formula	space group	case	method	result	lab value
BiBrO4SbY	I4/mmm, no. 139	+1.5% biaxial strain in the (001) plane	PBEsol	unit-cell parameter a 5.482 Å; c-axis length 17.73 Å; calculated density 7.026 g/cm³; average nearest-neighbor distance ⟨dNN⟩ 2.335 Å; smallest first-neighbour distance of yttrium 2.371 Å; longest center-to-vertex distance in the Y coordination polyhedron 2.371 Å	-
BiGeSb3Te7	P3m1, no. 156	-	r2SCAN+rVV10	unit-cell parameter a 4.296 Å; c-axis length 24.18 Å; calculated density 6.615 g/cm³; average nearest-neighbor distance ⟨dNN⟩ 3.021 Å; smallest first-neighbour distance of antimony 3.002 Å; longest center-to-vertex distance in the Sb coordination polyhedron 3.183 Å	-
Au4Li	R-3m, no. 166	-	PBE	unit-cell parameter a 2.886 Å; c-axis length 35.62 Å; calculated density 15.40 g/cm³; average nearest-neighbor distance ⟨dNN⟩ 2.786 Å; smallest first-neighbour distance of gold 2.719 Å; longest center-to-vertex distance in the Au coordination polyhedron 3.051 Å	-
AsBrSn2	Amm2, no. 38	-1.5% uniaxial strain along [100]	rev-vdW-DF2	unit-cell parameter a 4.191 Å; b lattice parameter 4.375 Å; c-axis length 12.05 Å; calculated density 5.897 g/cm³; average nearest-neighbor distance ⟨dNN⟩ 2.844 Å; smallest first-neighbour distance of arsenic 2.643 Å	-
CuMnSb	I-4m2, no. 119	-2% biaxial strain in the (001) plane	PBE	unit-cell parameter a 4.234 Å; c-axis length 6.216 Å; calculated density 7.159 g/cm³; average nearest-neighbor distance ⟨dNN⟩ 2.626 Å; smallest first-neighbour distance of antimony 2.626 Å; longest center-to-vertex distance in the Sb coordination polyhedron 2.626 Å	-
NiPdSi2	Pmn2_1, no. 31	-	PBE	unit-cell parameter a 3.412 Å; b lattice parameter 5.441 Å; c-axis length 5.927 Å; calculated density 6.679 g/cm³; average nearest-neighbor distance ⟨dNN⟩ 2.359 Å; smallest first-neighbour distance of silicon 2.358 Å	-
Pb7Pt2Sn	Cm, no. 8	-	PBEsol	unit-cell parameter a 9.408 Å; b lattice parameter 9.389 Å; c-axis length 5.978 Å; calculated density 12.32 g/cm³; average nearest-neighbor distance ⟨dNN⟩ 2.861 Å; ∠(a, c) of the conventional cell 90.96 deg	-
AlCu2GaO4	P-3m1, no. 164	-	PBEsol	unit-cell parameter a 2.912 Å; c-axis length 11.37 Å; calculated density 5.726 g/cm³; average nearest-neighbor distance ⟨dNN⟩ 1.875 Å; smallest first-neighbour distance of aluminum 1.930 Å; longest center-to-vertex distance in the Al coordination polyhedron 1.930 Å	-
B2 AlCo	-	at 15 GPa	PBE	unit-cell parameter a 2.784 Å; calculated density 6.613 g/cm³; average nearest-neighbor distance ⟨dNN⟩ 2.411 Å; smallest first-neighbour distance of cobalt 2.411 Å; longest center-to-vertex distance in the Co coordination polyhedron 2.411 Å; volume change -6.924 %	AlCo (Pm-3m) at ambient pressure: a = 2.86 Å; AlCo (Pm-3m) at ambient pressure: density = 6.1 g/cm³
Cd3Se2Te	P3m1, no. 156	-	PBEsol	unit-cell parameter a 4.402 Å; c-axis length 10.78 Å; calculated density 5.716 g/cm³; average nearest-neighbor distance ⟨dNN⟩ 2.663 Å; smallest first-neighbour distance of selenium 2.629 Å; longest center-to-vertex distance in the Se coordination polyhedron 2.669 Å	-
C15 ScAl2	Fd-3m	at 10 GPa	PBEsol	unit-cell parameter a 7.307 Å; calculated density 3.368 g/cm³; average nearest-neighbor distance ⟨dNN⟩ 2.732 Å; smallest first-neighbour distance of scandium 3.029 Å; longest center-to-vertex distance in the Sc coordination polyhedron 3.164 Å; volume change -8.628 %	ScAl2 (Cu2Mg type, Fd-3m) at ambient pressure: a = 7.58 Å; ScAl2 (Fd-3m) at ambient pressure: density = 3.017 g/cm³ (X-ray density)
ordered Ca0.5Sr0.5O2	I422, no. 97	+3% uniaxial strain along [001]	PBEsol	unit-cell parameter a 4.833 Å; c-axis length 6.496 Å; calculated density 4.197 g/cm³; average nearest-neighbor distance ⟨dNN⟩ 1.842 Å; smallest first-neighbour distance of oxygen 1.490 Å; longest center-to-vertex distance in the O coordination polyhedron 1.490 Å	-